First-principles data

compound, symmetry, case, theory, remark, result, experimental value
SiO2, Ima2, -0.75% uniaxial strain along [100], PET-MAD-S 1.6 (machine-learned potential), -, energy difference ΔE with respect to the unstrained lattice 0.063 meV per atom; uniaxial stress (tension positive) -0.131 GPa, -
AlB5N6, "R32, No. 155", +1.6% uniaxial deformation along [11-20], GFN1-xTB (tight binding), doubtful: it relaxed to a cell whose proportions differ from the given one's by over 8%, hole effective mass m_h* harmonically averaged over directions 2.322 m_e; energy difference ΔE with respect to the unstrained lattice 2.114 meV per atom; uniaxial stress (tension positive) 12.24 GPa, -
Ti2CoAl, "P4/mmm, No. 123", -, DFT-PBEsol, -, DOS within ~0.2 eV of E_F 1.210 states/eV per atom; average Fermi velocity 2.546 10⁵ m/s, -
Pb3SnTi2O9, Pmm2, -, SCAN, -, electron band mass 0.60 m_e, -
AuCoSn2, "Imm2, No. 44", -, DFT (LDA), -, average volume per atom 19 Å³/atom, -
Sc3InAl2N6, "P3m1, No. 156", at a pressure of 2 GPa, PET-OMAD-S (machine-learned potential), -, average volume per atom 10 Å³/atom, -
Ga2PAs, "R3m, No. 160", using the In2PAs cell parameters, GFN1-xTB (tight binding), -, bulk modulus B 28 GPa, -
cubic perovskite KTaO3, -, "biaxial ε_∥ = -1%, (001) plane", rSCAN, -, "calculated direct gap E_g,dir 3.264 eV", "unstrained KTaO3 (Pm-3m): smallest direct gap = 4.15 eV (295 K, spectroscopic ellipsometry)"